First-principles data

1. CdS₃TeZn₃ in P3m1, P = 1 GPa: HSE06 cell volume per atom 23.1 Å³ per atom
2. GeIr in P6₃/mmc: LDA cell volume per atom 15.7 Å³ per atom [lab value: GeIr (Pnma): volume = 15.37 Å³/atom (diffraction)]
3. CaAuO2 in C2/m: PBEsol ΔH_f -1.60 eV per atom
4. MoTe₄V in P6̄m2, under uniaxial strain of -1.5% in the [11̄00] direction: rVV10 minimum optical phonon frequency ω_min at the Γ point (imaginary modes negative) 21.57 cm^-1
5. BaCrO₆SrTa in F4̄3m, P = 4 GPa: mBJ (remark: not the ground state) theoretical band gap E_g 2.79 eV
6. Rh₃Ta in P6₃/mmc: PBEsol ΔH_f -0.60 eV per atom
7. AgBaSe₃Y in Cmcm: HSE06 ΔH_f -1.78 eV per atom
8. Mg2MnI6 in C2/m: LDA (remark: doubtful) electron band mass 1.26 m0